{"compound": "Ag2ClNO3", "space_group": "#62", "method": "DFT-r2SCAN", "remark": "has imaginary modes; without LO-TO splitting", "highest phonon wavenumber at q = 0 (without LO–TO splitting) [cm^-1]": 1411}
{"compound": "CaRhF6", "space_group": "P312", "method": "DFT-r2SCAN", "ω_max [cm^-1]": 661, "highest LO phonon frequency at Γ [cm^-1]": 660, "average phonon frequency ⟨ω⟩ [cm^-1]": 276, "Debye temperature from the mean phonon frequency [K]": 529, "maximum phonon gap [cm^-1]": 92, "ZPE [meV/atom]": 51.3}
{"compound": "double perovskite barium ytterbium niobate", "method": "DFT-r2SCAN", "ΔHf [eV atom⁻¹]": -3.3}
{"compound": "ordered Hf0.25Ti0.75O2", "space_group": "#2", "method": "DFT-r2SCAN", "orientationally averaged clamped-ion permittivity": 6.20, "average static dielectric constant": 27.6, "average polar optical phonon (POP) energy [meV]": 85, "mean phonon energy [meV]": 50}
{"compound": "Al2BaSe2Te2", "space_group": "#66", "method": "DFT-HSE06", "high-frequency dielectric constant": 5.41, "refractive index": 2.33, "optical birefringence": 0.269, "sub-bandgap reflectance": 0.159, "electronic polarizability αe [Å³ per formula unit]": 32.0}
{"compound": "strontium molybdate(VI)", "space_group": "#63", "method": "DFT-r2SCAN", "Fröhlich α (electrons)": 4.18, "e⁻ polaron binding energy [meV]": 204, "electron-polaron mass m_pol [m₀]": 4.4, "dimensionless Fröhlich hole–phonon coupling constant": 7.40, "average LO phonon energy [meV]": 46}
{"compound": "alpha-trilithium hexafluorovanadate", "method": "r2SCAN+U and HSE06", "strongest infrared line wavenumber [cm^-1]": 489, "intensity of the strongest IR band [km/mol]": 336, "total intensity of the IR-active modes [km/mol]": 3331, "largest ωLO among the polar modes [cm^-1]": 674}
{"compound": "Y2CoPdO6 (yttrium cobalt palladium oxide)", "space_group": "#14", "method": "DFT-HSE06", "high-frequency dielectric constant": 6.27, "refractive index": 2.50, "optical birefringence": 0.079, "sub-bandgap reflectance": 0.184, "electronic polarizability αe [Å³ per formula unit]": 17.4}
{"compound": "C5H9ErN2O8", "space_group": "C2221", "method": "r2SCAN+rVV10 and r2SCAN", "strongest infrared line wavenumber [cm^-1]": 3459, "intensity of the strongest IR band [km/mol]": 1640, "total intensity of the IR-active modes [km/mol]": 14428, "largest ωLO among the polar modes [cm^-1]": 3478}
{"compound": "azane", "space_group": "#198", "method": "r2SCAN and r2SCAN+rVV10", "high-frequency dielectric constant": 2.29, "lattice contribution to the permittivity ε_latt": 1.11, "refractive index": 1.51, "optical birefringence": 0.000, "sub-bandgap reflectance": 0.042, "electronic polarizability αe [Å³ per formula unit]": 2.09, "experiment": "NH3 (P213): refractive index = 1.438 (film, at 670 nm, 95 K, two-angle laser interferometry)"}
{"compound": "Cu2HgS2SiTe2", "space_group": "#5", "method": "DFT-r2SCAN", "C11 [GPa]": 100, "C12 [GPa]": 52.9, "C13 [GPa]": 40.7, "C22 [GPa]": 87.7, "C23 [GPa]": 52.8, "C33 [GPa]": 92.4}
{"compound": "SrRhGe3 (strontium rhodium germanide)", "space_group": "#107", "method": "DFT-r2SCAN", "resistivity ρa at room temperature [uOhm cm]": 31, "resistivity ρc at room temperature [uOhm cm]": 23}
{"compound": "half-Heusler yttrium palladium bismuthide", "system": "hole carriers", "method": "r2SCAN + SOC", "remark": "The undoped crystal's own electrons and holes change the coefficient by 10 μV/K or more up to 10¹⁹ per cm³ at 300 K, up to 10²⁰ at 600 K and up to 10²⁰ at 900 K, and the second set's often at heavier doping and lower temperature too. Those values, of which some even have their sign reversed, hang on the gap, and on giving electrons and holes the same relaxation time. HSE06 gives these bands a gap of 0.12 eV", "Seebeck coefficient at 600 K and a carrier concentration of 1e+18 cm⁻³ [uV/K]": -6, "Seebeck coefficient at 600 K and a carrier concentration of 1e+19 cm⁻³ [uV/K]": 21, "Seebeck coefficient at 600 K and a carrier concentration of 1e+20 cm⁻³ [uV/K]": 99}
{"compound": "LiSrN (lithium strontium nitride)", "space_group": "#131", "system": "n-type conduction", "method": "r2SCAN + SOC", "remark": "The undoped crystal's own electrons and holes change the coefficient by 10 μV/K or more up to 10¹⁸ per cm³ at 900 K, and the second set's often at heavier doping and lower temperature too. Those values hang on the gap, and on giving electrons and holes the same relaxation time. r2SCAN usually makes a gap too narrow. HSE06 gives these bands a gap of 1.14 eV", "Seebeck coefficient at 900 K and a carrier concentration of 1e+18 cm⁻³ [uV/K]": -323, "Seebeck coefficient at 900 K and a carrier concentration of 1e+19 cm⁻³ [uV/K]": -276, "Seebeck coefficient at 900 K and a carrier concentration of 1e+20 cm⁻³ [uV/K]": -115}
{"compound": "As3Ba3OTa", "space_group": "#62", "system": "300 K", "method": "r2SCAN+rVV10", "50% thermal conductivity accumulation frequency [cm^-1]": 32, "90% thermal conductivity accumulation frequency [cm^-1]": 75}
{"compound": "ordered MoSe0.5S1.5", "space_group": "#156", "system": "hole carriers", "method": "HSE06 + SOC", "Seebeck coefficient at 600 K and a carrier concentration of 1e+18 cm⁻³ [uV/K]": 547, "Seebeck coefficient at 600 K and a carrier concentration of 1e+19 cm⁻³ [uV/K]": 350, "Seebeck coefficient at 600 K and a carrier concentration of 1e+20 cm⁻³ [uV/K]": 164, "Seebeck coefficient at 600 K and a carrier concentration of 1e+21 cm⁻³ [uV/K]": 64}
{"compound": "ZnScInS4 (zinc scandium indium sulfide)", "space_group": "#74", "system": "300 K", "method": "DFT-r2SCAN", "lattice contribution to the thermal conductivity parallel to a [W/m-K]": 5.9, "b-axis lattice thermal conductivity [W/m-K]": 5.1, "lattice thermal conductivity along the c axis [W/m-K]": 5.3}
{"compound": "ordered In0.5Al0.5As", "space_group": "#160", "method": "r2SCAN and r2SCAN+rVV10", "remark": "signs depend on the cell's orientation", "electronic contribution to the Pockels coefficient r33 [pm/V]": -3.42, "electronic contribution to the Pockels coefficient r22 [pm/V]": 1.91, "electronic contribution to the Pockels coefficient r51 [pm/V]": 0.92, "electronic contribution to the Pockels coefficient r13 [pm/V]": 0.93}
{"compound": "Ca3InN3", "space_group": "Cmcm", "method": "DFT-r2SCAN", "ω_max [cm^-1]": 610, "highest LO phonon frequency at Γ [cm^-1]": 608, "average phonon frequency ⟨ω⟩ [cm^-1]": 279, "Debye temperature from the mean phonon frequency [K]": 535, "maximum phonon gap [cm^-1]": 8, "ZPE [meV/atom]": 51.9}
{"compound": "Ca2CuF8 (calcium copper fluoride)", "space_group": "#12", "method": "DFT-r2SCAN", "energy above the convex hull [meV/atom]": 40, "crystal binding energy relative to isolated atoms [eV atom⁻¹]": 4.26, "mass density [g cm⁻³]": 3.47}
{"compound": "K2LaCl5", "space_group": "Pnma", "method": "r2SCAN+rVV10", "cv at 298 K [J/(g K)]": 0.486}
{"compound": "Ti4N3", "space_group": "R-3m", "method": "DFT-r2SCAN", "transition temperature Tc calculated with μ* set to 0.10 [K]": 4.6, "transition temperature Tc calculated with μ* set to 0.16 [K]": 1.4}
{"compound": "HgBeTe2 (mercury beryllium telluride)", "space_group": "#122", "method": "HSE06 + SOC", "intrinsic Saa(900 K) [uV/K]": -343, "intrinsic c-axis thermopower at 900 K [uV/K]": 556}
{"compound": "GeO9Rb2Si3", "space_group": "#176", "method": "DFT-r2SCAN", "dν/dP of the highest-wavenumber mode [cm-1/GPa]": 6.0, "Grüneisen parameter of the highest-frequency mode": 0.47, "min. Grüneisen γ (modes ≥ 50 cm-1)": -0.37, "K0 [GPa]": 93}
{"compound": "MgZnSnF6", "space_group": "P312", "system": "holes", "method": "HSE06 + SOC", "Seebeck coefficient at 600 K and a carrier concentration of 1e+18 cm⁻³ [uV/K]": 675, "Seebeck coefficient at 600 K and a carrier concentration of 1e+19 cm⁻³ [uV/K]": 477, "Seebeck coefficient at 600 K and a carrier concentration of 1e+20 cm⁻³ [uV/K]": 284, "Seebeck coefficient at 600 K and a carrier concentration of 1e+21 cm⁻³ [uV/K]": 123}
{"compound": "Ca4OCl6", "space_group": "P63mc", "method": "DFT-r2SCAN", "vibrational Helmholtz free energy at 50 K [meV/atom]": 34, "vibrational Helmholtz free energy at 100 K [meV/atom]": 30, "vibrational Helmholtz free energy at 200 K [meV/atom]": 13, "vibrational Helmholtz free energy at 298 K [meV/atom]": -16, "vibrational Helmholtz free energy at 600 K [meV/atom]": -145, "vibrational Helmholtz free energy at 1000 K [meV/atom]": -376}
{"compound": "ordered Sr0.25Ca0.75Se", "space_group": "#65", "method": "r2SCAN+rVV10 and r2SCAN", "dimensionless Fröhlich hole–phonon coupling constant": 1.79, "Eb (hole polaron) [meV]": 56, "polaron mass for holes [m₀]": 0.99, "average LO phonon energy [meV]": 31}
{"compound": "F3Ge3O4P", "space_group": "#1", "method": "DFT-HSE06", "high-frequency dielectric constant": 2.84, "refractive index": 1.69, "optical birefringence": 0.041, "sub-bandgap reflectance": 0.065, "electronic polarizability αe [Å³ per formula unit]": 16.4}
{"compound": "As2Ge2Se5", "space_group": "#164", "method": "r2SCAN+rVV10 and r2SCAN", "orientationally averaged clamped-ion permittivity": 36.53}
{"compound": "LaScSb", "space_group": "I4/mmm", "method": "r2SCAN+rVV10", "square root of the c-axis mean-square displacement (MSD) of La at 298 K [Å]": 0.089, "square root of the mean-square displacement (MSD) of La along an axis normal to c at 298 K [Å]": 0.088, "square root of the c-axis mean-square displacement (MSD) of Sc at 298 K [Å]": 0.089, "square root of the mean-square displacement (MSD) of Sc along an axis normal to c at 298 K [Å]": 0.115, "square root of the c-axis mean-square displacement (MSD) of Sb at 298 K [Å]": 0.087, "square root of the mean-square displacement (MSD) of Sb along an axis normal to c at 298 K [Å]": 0.087}
{"compound": "Ba3CuPtO6 (barium copper platinum oxide)", "space_group": "#15", "system": "300 K", "method": "DFT-r2SCAN", "phonon frequency at 50% of cumulative κ_lat (grain size 100 nm) [cm^-1]": 62, "phonon frequency at 90% of cumulative κ_lat (grain size 100 nm) [cm^-1]": 179}
{"compound": "Zn4Se3S", "space_group": "P-43m", "method": "DFT-r2SCAN", "average LO phonon energy [meV]": 34}